Simulation summary

[HISS] kesterite-type Cu2ZnGeTe4, ε_biax = +1% in the (110) plane: calculated energy band gap = 0.98 eV
[DFT-HSE06] monoclinic TaNbAs2 [Pc, no. 7]: calculated energy band gap = 0.00 eV
[PBEsol+D3(BJ)] tetragonal RbKMg2As2 [P4mm, no. 99]: calculated energy band gap = 1.36 eV
[DFT-HSE06] tetragonal ZrRh2Pd [P4/mmm, no. 123]: calculated energy band gap = 0.00 eV
[WC] orthorhombic BaS2 [Immm, no. 71], +3.6% biaxial strain in (010), no Poisson relaxation: calculated energy band gap = 0.67 eV [measured: BaS2 (C2/c): band gap = 2.72 eV (nanostructure, diffuse reflectance)]
[HISS+SOC] triclinic SrZrPbO5 [P-1, no. 2], fixed CaZrPbO5 cell: calculated energy band gap = 3.74 eV
[PBEsol+D3(BJ)] rhombohedral CdO [R3m, no. 160], under uniaxial strain of +1% in the [0001] direction: calculated energy band gap = 0.00 eV [measured: unstrained CdO (Fm-3m): optical gap = 2.5 eV (direct)]
[DFT (LDA)] CsYHgF6 [P312], +1% uniaxial strain along [0001]: calculated energy band gap = 3.44 eV